Compound & Space group & System & Method & Remark & Result & lab value \\
\hline
H$_{6}$IrLiPb & F$\bar{4}$3m & - & LC-ωPBE & - & lowest optical phonon at the zone centre (negative if imaginary) 47.19 cm⁻¹ & - \\
chalcopyrite magnesium silicon nitride & I$\bar{4}$2d & +3% (001) biaxial strain & HSE06 & - & calculated smallest direct gap 4.969 eV & MgSiN2 (Pna21): smallest direct gap = 6.35 eV (film, optical transmittance) \\
B$_{2}$Cr$_{3}$V & Fmm2 & uniaxial strain ε = -0.8% along [001] & r²SCAN & without LO-TO splitting & top optical phonon 685 cm-1 & - \\
CrN$_{3}$Sc$_{2}$ & I4/mmm & - & r²SCAN & not the ground state & volume 10.6 Å³/atom & - \\
BaLaAgS3 & Cmcm & - & r²SCAN & - & volume 26.4 Å³/atom & - \\
HfS$_{8}$Si$_{2}$Ti & I$\bar{4}$m2 & - & LDA & doubtful: it includes the strain energy of another functional's geometry & energy of formation -1.03 eV/atom & - \\
AgAlS$_{2}$ (silver aluminum sulfide) & R$\bar{3}$m & - & r²SCAN+D4 & - & static permittivity 9.4 & - \\
Bi2SSeTe & P21/m & - & HSE06+D3(BJ) & - & calculated band gap 0.79 eV & - \\
CSi$_{5}$Sn$_{2}$ & Cmm2 & - & PBEsol & - & calculated band gap 0.00 eV & - \\
K$_{2}$Na$_{2}$O$_{4}$Sn & C2/m & lattice parameters set to K$_{2}$Na$_{2}$PbO$_{4}$ values & r²SCAN & - & calculated band gap 1.70 eV & - \\
Cu3Au-type Ni$_{3}$Sn & - & uniaxial strain ε = -0.8% along [001] & r²SCAN+SOC & - & volume 12.5 Å³/atom & unstrained Ni3Sn (Pm-3m): volume = 13.03 Å³/atom (diffraction) \\
AsAu$_{2}$Cs$_{3}$KP & Pm & biaxially strained by +2% in the (001) plane, cell otherwise fixed & r²SCAN & - & lowest optical phonon at the zone centre (negative if imaginary) 28.18 cm⁻¹ & - \\
Ag$_{2}$BaSi$_{2}$ & I4/mmm & -2% (110) biaxial strain & HSE06 & without LO-TO splitting & top optical phonon 393 cm-1 & - \\
La$_{2}$O$_{6}$SnSr & R$\bar{3}$ & uniaxial strain ε = -3% along [11$\bar{2}$0] & PBEsol & - & lowest optical phonon at the zone centre (negative if imaginary) 105.1 cm⁻¹; mean electronic relative permittivity 4.378; long-wavelength refractive index (mean over directions) 2.092 & - \\
hcp Ag & P63/mmc & +2.25% shear strain between [11-20] and [0001] & PET-OMAD-S (machine-learned potential) & - & lowest optical phonon at the zone centre (negative if imaginary) 63.84 cm⁻¹ & - \\
C$_{4}$Ru$_{2}$TiW & Pmm2 & - & HSE06 & doubtful: it includes the strain energy of another functional's geometry & energy of formation 0.05 eV/atom & - \\
BrF$_{2}$IPdRb$_{2}$ & Pm & - & SevenNet-0 (machine-learned potential) & - & transverse speed of sound in a polycrystal 1.127 km/s; elastic Debye temperature 120.0 K & - \\
BeSe (beryllium selenide) & P4$_{2}$/mnm & uniaxial strain ε = +1% along [001] & PBEsol & - & energy relative to the unstrained cell 0.651 meV/atom; uniaxial stress, positive in tension 1.288 GPa & - \\
GeTa$_{2}$W$_{3}$ & R$\bar{3}$m & - & MACE-MPA-0 (machine-learned potential) & - & lowest optical phonon at the zone centre (negative if imaginary) 62.48 cm⁻¹ & - \\
Al$_{3}$In$_{2}$Ti$_{3}$ & Amm2 & lattice parameters set to Mg$_{3}$Ti$_{3}$In$_{2}$ values & r²SCAN & - & net moment 0.21 μB/atom & - \\
AgAl$_{2}$NiRu & I4mm & - & r²SCAN & doubtful: the average over energy may be far from the value at the Fermi level itself, and can even change the other way & density of states within about 0.2 eV of the Fermi level 0.373 states/eV per atom & - \\
SrBiBS4 & C2/m & +1.2% biaxial strain in the (100) plane & PBEsol & - & volume 22.6 Å³/atom & - \\
Pb$_{2}$Se$_{2}$SnTe & P$\bar{3}$m1 & +3% (10$\bar{1}$0) biaxial strain & SevenNet-0 (machine-learned potential) & - & volume 31.8 Å³/atom & - \\
ThCr2Si2-type Co$_{2}$Si$_{2}$Sr & - & - & HSE06 & - & density of states within about 0.2 eV of the Fermi level 0.201 states/eV per atom & - \\